Benchmark for Tl2CrO4 (C2/m)

Volume: calculated: r2SCAN meta-GGA 17.82 Å³/atom | measured: 17.84 Å³/atom (292 K, diffraction)